Simulation summary

Crystal; Space group; System; Method; Remark; Result; lab value
Co2MoRh3; P-6m2, No. 187; -; LAK; -; magnetization M 0.82 μ_B/atom; -
NbPt3Se6Te2; P3m1, No. 156; -; LDA; doubtful: it includes the strain energy of another functional's geometry; formation energy from the elements -0.41 eV/atom; -
Fe4Pt3Mn; Pmmm; -; r2SCAN; -; formation energy from the elements -0.27 eV/atom; -
AgGaTe2; I-42d, No. 122; -; r2SCAN; -; cell volume per atom 30.6 A^3/atom; volume 29.51 Å³/atom (diffraction)
CrMo2N2Nb; P4mm, No. 99; (001)-plane biaxial strain: +3%; PBEsol; -; "a-axis lattice constant 3.124 Å; cell parameter along the c axis 7.424 Å; crystal density 8.359 g cm⁻³; average distance from each atom to its closest neighbor 2.047 Å; minimum distance from N to its nearest neighbors 1.972 Å; longest N bond length in the first coordination shell 2.218 Å"; -
CuPt2Zn; Cmmm, No. 65; -; PET-OMAD-S (machine-learned potential); -; cell volume per atom 13.6 A^3/atom; -
AlCu3Pt4; I4/mmm, No. 139; (001)-plane biaxial strain: -1%; OFR2; -; density of states within about 0.2 eV of the Fermi energy 0.406 states/eV per atom; -
Fe3HfTa2; P4/mmm, No. 123; in the NbTa2Fe3 lattice; TPSS; -; magnetization M 0.32 μ_B/atom; -
HfRb4Se4; I-42m, No. 121; under biaxial strain of +2.25% in the (001) plane, other dimensions fixed; HSE06; -; computed band gap 2.90 eV; -
Ni5Ti; Cmmm, No. 65; -; LDA; -; density of states within about 0.2 eV of the Fermi energy 1.046 states/eV per atom; -
MoWGe4; Cmmm; at 8 GPa; r2SCAN; -; "longest W bond length in the first coordination shell 2.728 Å; dilatation ΔV/V -3.898 %"; -
NbO4Rb3; I-42m, No. 121; under biaxial strain of +4.5% in the (100) plane, other dimensions fixed; SCAN+rVV10; -; conduction-band effective mass 0.61 m_0; -
FeGa3Rh2; P4/mmm, No. 123; -; r2SCAN; -; "C33 338.4 GPa; C44 103.5 GPa; ν_H 0.296; longitudinal wave velocity of the polycrystalline aggregate 5.832 km s⁻¹; v_t (polycrystal) 3.136 km s⁻¹; θ_D from elastic constants 445.0 K"; -
PbPt10Si; Pmmm, No. 47; -; LDA; -; density of states within about 0.4 eV of the Fermi energy 0.800 states/eV per atom; -
InSb; P6_3/mmc, No. 194; -; LDA; -; "density of states within about 0.2 eV of the Fermi energy 0.524 states/eV per atom; average Fermi velocity 8.220 10⁵ m/s"; -
Ba2Cs2STe2; C2/m, No. 12; -; PBEsol; -; conduction-band effective mass 0.26 m_0; -
Cu2Mg3P4Zn2; P-3m1, No. 164; -2.4% [11-20] uniaxial strain; PET-MAD-S 1.6 (machine-learned potential); -; cell volume per atom 16.1 A^3/atom; -
LaO9Sc3Y2; Cm, No. 8; in the LaY2Lu3O9 lattice; HSE06; -; computed lowest direct bandgap 4.842 eV; -
Ge3Sn8C; P3m1; -; r2SCAN; -; formation energy from the elements 0.31 eV/atom; -
H6N4NiO4; C2/m, No. 12; -; r2SCAN; -; computed lowest direct bandgap 2.036 eV; -
Ir2RuZr; P4/mmm, No. 123; -; r2SCAN; -; formation energy from the elements -0.62 eV/atom; -
Cr4TaW4; I4/mmm, No. 139; at a pressure of 6 GPa; r²SCAN+rVV10; -; density of states within about 0.2 eV of the Fermi energy 0.491 states/eV per atom; -
Cu3NbV2; P4/mmm, No. 123; -; r2SCAN; -; bulk elastic modulus 180 GPa; -
As2CsO8Ta; C2/m, No. 12; -; r2SCAN; -; formation energy from the elements -2.04 eV/atom; -
FeMn2Nb; P4/mmm, No. 123; -; rVV10; -; magnetization M 0.97 μ_B/atom; -
Pd6In; R-3; -; HSE06; -; cell volume per atom 15.7 A^3/atom; -
Bi2O5S; P1, No. 1; at a pressure of 5 GPa; vdW-DF-cx; -; cell volume per atom 13.0 A^3/atom; -
AlInN5Sc3; R3m, No. 160; -; PET-OMat-S (machine-learned potential); -; cell volume per atom 11.2 A^3/atom; -
B5PAs2Sb2; I-4m2; -; PBEsol; -; lowest optical-branch frequency at the BZ center (negative for an imaginary mode) 97.42 cm⁻¹; -
C8H6Br4; P-1, No. 2; -; r²SCAN+D3(BJ); -; conduction-band effective mass 2.76 m_0; -
CoIr3; C2/m, No. 12; 120° spin spiral; PBEsol; -; "largest on-site spin moment 0.899 μB; density of states within about 0.4 eV of the Fermi energy 1.214 states/eV per atom"; -
Ge2H4O2SSe; Pc, No. 7; at a pressure of 2 GPa; GAM; -; conduction-band effective mass 0.68 m_0; -